formula, symmetry, case, lab value, functional, remark, result
Au3ZnAl2, P4/mmm, -, -, HISS, without LO-TO splitting, highest phonon wavenumber at q = 0 (without LO–TO splitting) 267 cm^-1
barium strontium magnesium nitride (Ba₂SrMg₆N₆), "P3̄1m, #162", -, -, PBEsol, -, cell volume per atom 15.1 Å^3/atom
alpha-SnS, "Pnma, #62", "(001) biaxial strain, ε = -1.5%", -, SCAN+rVV10, -, ⟨σ∥⟩ (tension positive) -0.512 GPa
calcium silver selenide (CaAg₂Se₂), "P3̄m1, #164", -, -, LDA, -, cell volume per atom 21.4 Å^3/atom
In2Al2P3As, R3m, "+3% biaxial strain in the (0001) plane, other dimensions held", -, PBEsol, without LO-TO splitting, highest phonon wavenumber at q = 0 (without LO–TO splitting) 413 cm^-1
Hg₃SeTe₂, "P6₃mc, #186", -, -, SOGGA, -, E_form -0.12 eV per atom
Ti-Rh-Zn compound Ti₂RhZn, "Fm3̄m, #225", -, -, PET-OMAD-S (machine-learned potential), -, cell volume per atom 14.8 Å^3/atom
chalcostibite CuSbS₂, -, "(001) biaxial strain, ε = -1%", "CuSbS2 (chalcostibite, Pnma): highest zone-centre phonon 335 cm⁻¹ (film, Raman)", PBEsol, without LO-TO splitting, highest phonon wavenumber at q = 0 (without LO–TO splitting) 348 cm^-1